Formula & Space group & Case & Functional & Remark & Result & measured \\
\hline
LiRbSe & F-43m, no. 216 & - & SevenNet-l3i5 (machine-learned potential) & - & volume per atom 33.4 Å3/atom & - \\
3R-molybdenum diselenide & R3m, no. 160 & - & GFN1-xTB (tight binding) & doubtful: it relaxed to a cell whose proportions differ from the given one's by over 8%; without LO-TO splitting & maximum zone-center phonon frequency (no LO-TO splitting) 290 cm-1 & MoSe2 (bilayer, P63/mmc): highest zone-centre phonon 354 cm⁻¹ (few layers, 2 layers, 4 K, near-resonant Raman) \\
Ti2TaZrSi4 & Pmm2, no. 25 & - & PBEsol & - & enthalpy of formation -0.51 eV per atom & - \\
PtMoTi2Si4 & Pm, no. 6 & at 16 gigapascals & PBEsol & - & volume per atom 13.3 Å3/atom & - \\
NbHfSe4 & R-3m, no. 166 & at 6 gigapascals & PBEsol & - & volume per atom 18.7 Å3/atom & - \\
Ru3YSi2 & P6/mmm, no. 191 & -1.5% biaxial strain in (11-20), no Poisson relaxation & PBEsol & - & mean nearest-neighbour distance 2.497 angstrom; d_min(Y–first shell) 3.117 angstrom; d_max from Y to its first coordination shell 3.559 angstrom & - \\
α-bismuth ferrite & - & - & HSE06 & - & calculated E_gap 3.35 eV & - \\
PtCo2Fe & Fm-3m, no. 225 & - & PBE & - & volume per atom 12.7 Å3/atom & - \\